r2SCAN run on ordered Hg0.25Cd0.75O (C2, no. 5) finished: volume = 13.8 Å^3/atom
r2SCAN run on EuCO3 (R3m, no. 160) finished: volume = 12.7 Å^3/atom
r2SCAN+rVV10 run on CsCa(OH)3 (R3c, no. 161) finished: volume = 13.1 Å^3/atom
r2SCAN run on vanadium chromium boride (V3Cr2B12) (P6/mmm, no. 191) finished: volume = 7.9 Å^3/atom
HSE06 run on K-Pt-Bi compound KPtBi (P6_3/mmc, no. 194), ISPIN = 1 finished: volume = 32.8 Å^3/atom
r2SCAN run on Ni2In-type Co2Ge finished: volume = 11.5 Å^3/atom
r2SCAN run on Na4SrSI4 (P4/nmm) finished: volume = 32.0 Å^3/atom
r2SCAN+rVV10 run on Ag2LaAlS4 (I-42m) finished: volume = 21.2 Å^3/atom
PBE run on thorium iron silicide (ThFeSi) (I4_1md, no. 109) finished: volume = 19.6 Å^3/atom
r2SCAN run on Sb2O5 (Fdd2, no. 43) finished: volume = 12.2 Å^3/atom [measured: Sb2O5 (C2/c): volume = 11.37 Å³/atom (diffraction)]
PBEsol run on Li2CrO4 (Fd-3m) finished: volume = 9.7 Å^3/atom [measured: Li2CrO4 (R-3): volume = 12.68 Å³/atom (diffraction)]
r2SCAN run on Ni3IrGe3Sb (Pm) finished: volume = 14.9 Å^3/atom